Computed values

Task: estimate the MS2 result for a neutral O interstitial in rhombohedral boron subphosphide [No. 166] (28-atom cell, P-rich growth conditions) (remark: doubtful: it includes the strain energy of another functional's geometry).
Answer: ΔEf -0.81 eV

Q: What does PBE+D3(BJ) give for hexagonal indium(II) sulfide [No. 194]?
A: The calculated Eg^dir is 0.783 eV.
As measured, InS (Pnnm) has a smallest direct gap of 2.45 eV (single crystal, 290 K, electroreflectance).

Task: estimate the PBE result for a neutral As vacancy defect in trigonal In3P2As [No. 156] (24-atom supercell, referenced to the pure elements) (remark: doubtful).
Answer: ΔEf 2.24 eV

Q: What does MACE-MPA-0+D3(BJ) (machine-learned potential) give for low quartz (silicon(IV) oxide)?
A: The mean atomic volume is 12.6 Å3/atom.
Experimentally, SiO2 (P3221) has a volume of 12.56 Å³/atom (diffraction).

Task: estimate the MACE-MPA-0 (machine-learned potential) result for tetragonal Co2GaAl [No. 123].
Answer: E_form -0.45 eV atom⁻¹

Q: What does PBE give for a neutral Ni vacancy defect in tetragonal NiCu2 [No. 139] (27-atom cell, Cu-rich growth conditions)?
A: The ΔEf is 1.28 eV.

Q: What does PBEsol give for the (11-20) surface plane of hexagonal TiCu [No. 187] (t_film = 8.1 Å)?
A: The electronic density of states near the Fermi level (within about 0.2 eV) is 1.237 states/eV per atom.

Task: estimate the PBEsol+D3(BJ) result for a Bi-on-Zn substitution in orthorhombic Mg2CdZnO4 [No. 25] (1 out of 4) (remark: doubtful: it includes the strain energy of another functional's geometry).
Answer: substitution energy E_sub 3.09 eV

Q: What does PBE give for the (010) surface of VTaNbC3 [Imm2] (4.4 Å film)?
A: The electronic density of states near the Fermi level (within about 0.2 eV) is 0.451 states/eV per atom.

Task: estimate the PBE+D3(BJ) result for rhombohedral Hf2ZrSe6 [No. 148].
Answer: calculated Eg^dir 1.010 eV

Q: What does PBEsol give for the (100) surface of Mg2Sn3O8 [C2/m] (4.9 Å film)?
A: The conduction band minimum below the vacuum level is 3.19 eV.

Task: estimate the PBEsol result for the (100) surface of HfTaNbC3 [Imm2] (9.5 Å film).
Answer: calculated band gap 0.00 eV

Q: What does PBEsol give for the (001) surface plane of cubic strontium [No. 229] (t_film = 7.0 Å)?
A: The work function Φ is 2.58 eV.
In experiments on Sr (fcc, Fm-3m), the work function is 2.74 eV (photoelectric).

Q: What does PBEsol give for monoclinic TiW6 [No. 12]?
A: The E_form is -0.07 eV atom⁻¹.

Q: What does r2SCAN+rVV10 give for a nanosheet of monoclinic Bi2Sb2SeTe5 [No. 12] (1L nanosheet) (remark: doubtful: it includes the strain energy of another functional's geometry)?
A: The E_form is -0.17 eV atom⁻¹.

Task: estimate the PBE result for Cu substituting for Ni in NiAl [P4/mmm] (under -1% of biaxial strain in the (001) plane, 1 in 16).
Answer: electronic density of states near the Fermi level (within about 0.4 eV) 0.411 states/eV per atom

Q: What does r2SCAN give for orthorhombic PdNiGe2 [No. 26]?
A: The mean atomic volume is 14.7 Å3/atom.

Q: What does HSE03 give for a F-on-O substitution (site 1 of 6) in monoclinic MgI2O6 [No. 4] (8.33% F doping) (remark: doubtful)?
A: The calculated largest energy gap near the Fermi level is 1.654 eV.

Task: estimate the PBE+D3(BJ) result for rhombohedral CeZrO2S2 [No. 160].
Answer: calculated band gap 1.11 eV

Q: What does PW91 give for a neutral Li vacancy defect (next to 8 Li) in cubic trilithium antimonide [No. 225] (calculated in a cell of 32 atoms)?
A: The calculated occupied-unoccupied gap is 0.000 eV.

Task: estimate the optB88-vdW result for N substituting for O in PbSiO3 [Pm-3m] (1 in 24) (remark: doubtful: it includes the strain energy of another functional's geometry).
Answer: substitution energy E_sub 4.66 eV

Q: What does PBE+D4 give for the (11-20) surface of BAlSb2 [R3m] (8.1 Å film)?
A: The calculated band gap is 0.40 eV.

Task: estimate the CHGNet 0.3.0 (machine-learned potential) result for triclinic TiV2MoO8 [No. 2].
Answer: Debye temperature ΘD from the average sound velocity 524.2 K

Q: What does LDA give for an I-on-Te substitution (next to 3 Mo) in hexagonal WMoTe4 [No. 187] (1 out of 16) (remark: doubtful: it includes the strain energy of another functional's geometry)?
A: The substitution energy E_sub is 0.42 eV.

Task: estimate the PBE+D3(BJ) result for a nanosheet of monoclinic PdTa2S3Se3 [No. 8] (1L nanosheet).
Answer: cleavage energy 0.53 J/m^2

Task: estimate the PBE result for a neutral As vacancy defect in monoclinic WMoP3As [No. 8] (calculated in a cell of 36 atoms).
Answer: average outward displacement of the defect's nearest neighbors -0.046 angstrom and maximum host-atom displacement 0.197 angstrom

Q: What does r2SCAN give for vacancy-ordered double perovskite Rb2PtCl6 [Fm-3m]?
A: The E_form is -1.48 eV atom⁻¹.
Measurements on it find a formation enthalpy of -1245.6 kJ/mol (298 K).

Task: estimate the PBEsol result for a neutral Li interstitial in CoV2O4 [Fd-3m] (28-atom cell) (remark: doubtful: the result may have an error that comes from the set-up or the analysis).
Answer: net spin magnetic moment per cell 4.259 Bohr magnetons

Task: estimate the PBE+D3(BJ) result for a sheet of WSSe [P3m1] (3 layers) (remark: doubtful).
Answer: E_vac − E_VBM 5.65 eV

Q: What does r2SCAN give for the (010) surface of Lu2Se3 [Immm] (8.3 Å film)?
A: The average nearest-neighbor distance is 2.730 angstrom, the slab thickness d between the centres of the outermost atoms is 6.439 angstrom and the smallest interatomic separation is 2.660 angstrom.

Q: What does PBE give for a neutral Rh-on-Li antisite in Li2RhPtGa4 [R-3m] (32-atom cell)?
A: The average outward displacement of the defect's nearest neighbors is -0.008 angstrom and the maximum host-atom displacement is 0.035 angstrom.

Q: What does r2SCAN give for an As-on-S substitution (site 2 of 4) in trigonal MgZn3S4 [No. 156] (6.25% As doping)?
A: The cell length a is 3.852 angstrom, the unit cell dimension c is 12.75 angstrom, the mean distance between the dopant and its 4 nearest neighbours is 2.416 angstrom and the volumetric strain based on volume per atom is 0.915 %.